| Formula | Space group | System | measured | Method | Remark | Result |
|---|---|---|---|---|---|---|
| Ta6O13 | C2/m, No. 12 | (001) in-plane biaxial strain of +2.4% | - | SevenNet-0 (machine-learned potential) | - | elastic strain energy 10.64 meV/atom; average of the two in-plane principal stresses (tension taken as positive) 6.022 GPa |
| Zn2SiGeP4 | Pc | +3.6% biaxial strain in the (010) plane, other dimensions held | - | PBEsol | - | elastic strain energy 30.38 meV/atom; average of the two in-plane principal stresses (tension taken as positive) 6.544 GPa |
| Au3Sn | Fm-3m, No. 225 | - | - | TPSS | - | atomic volume 19.1 A^3/atom |
| Se | Pmma, No. 51 | ε_biax = +2.4% in the (100) plane, all other strains zero | - | LDA | - | DOS near EF (about ±0.2 eV) 0.501 states/eV per atom; elastic strain energy 12.22 meV/atom; average of the two in-plane principal stresses (tension taken as positive) 3.690 GPa |
| PtSeTe | P3m1, No. 156 | - | - | LAK | doubtful: it includes the strain energy of another functional's geometry | E_form -0.33 eV atom⁻¹ |
| alpha-Ti | P63/mmc | - | bulk modulus = 105.1 GPa (isothermal) | PBEsol | - | bulk elastic modulus 120 GPa |
| zircon-type ScPO4 | - | uniaxial strain ∥ [110]: -1.5% | - | PBEsol | - | static relative permittivity 11.4 |
| GdPt4In | F-43m | +1.5% biaxial strain in the (001) plane, other dimensions held | - | PBEsol | - | DOS near EF (about ±0.2 eV) 0.573 states/eV per atom; spin polarization near EF -1.64 %; largest atomic spin magnetic moment 6.919 μ_B; elastic strain energy 9.539 meV/atom; average of the two in-plane principal stresses (tension taken as positive) 5.415 GPa |
| Pb2Sb2O5 | P-3m1, No. 164 | - | - | r²SCAN+rVV10 | - | E_form -0.93 eV atom⁻¹ |
| ordered W0.5Mo0.5O3 | P21/m, No. 11 | (001) in-plane biaxial strain of +3% | - | PBE | - | atomic volume 15.0 A^3/atom |
| TlBiMo2O6 | Pmm2, No. 25 | (100) in-plane biaxial strain of -1.5% | - | rev-vdW-DF2 | - | atomic volume 12.9 A^3/atom |
| open-framework Si (Si24) | Cmcm, No. 63 | P = 6 GPa | Si (Cmcm) at ambient pressure: band gap = 1.29 eV (powder, optical absorption edge) | GFN1-xTB (tight binding) | - | theoretical E_gap 0.38 eV |
| LiAgCuS2 | C2/m | - | - | PBEsol | - | density 4.392 g/cm³; mean nearest-neighbour distance 2.415 Å; lattice constant a 7.028 Å; b-axis length 6.358 Å; cell parameter along the c axis 5.282 Å; conventional unit cell angle β 129.0 degrees |
| Pb3C2Ge | I-4m2 | - | - | PBEsol | - | atomic volume 22.6 A^3/atom |
| In2GaAlS5O | Cm, No. 8 | uniaxial strain ∥ [010]: -1.2% | - | optB88-vdW | - | theoretical min. direct gap 0.621 eV |
| GaSb | I-4m2, No. 119 | P = 1.5 GPa | - | optB88-vdW | - | atomic volume 24.6 A^3/atom |
| WMoAl10 | P312 | -2% biaxial strain in the (0001) plane | - | PBE | - | lattice strain Δd/d0 of the (0001) planes 0.842 % |
| CaZn5O6 | P-4m2, No. 115 | - | - | PBE | - | direction-averaged hole mass mh (harmonic mean) 1.706 m_e |
| AlSb | I-4m2, No. 119 | - | AlSb (F-43m): volume = 28.86 Å³/atom (diffraction) | PET-MAD-S 1.6 (machine-learned potential) | - | atomic volume 23.2 A^3/atom |
| BSb | - | 2D sheet, isotropic in-plane strain of -1% | - | HSE06@PBE | - | conduction band minimum below the vacuum level 4.02 eV |
| Zn3P2 | Ia-3 | at 15 GPa | Zn3P2 (P42/nmc) at ambient pressure: volume = 18.59 Å³/atom (diffraction) | PBEsol | - | atomic volume 15.6 A^3/atom |
| CaCu5-type SrCu5 | P6/mmm | - | - | PBEsol | - | DOS near EF (about ±0.2 eV) 0.452 states/eV per atom |
| LuF3 | P-3m1 | -2.4% uniaxial strain along [0001] | - | r²SCAN | - | atomic volume 13.6 A^3/atom |
| InGa3N3Sb | P3m1 | -1% biaxial strain in the (0001) plane | - | rev-vdW-DF2 | - | atomic volume 15.7 A^3/atom |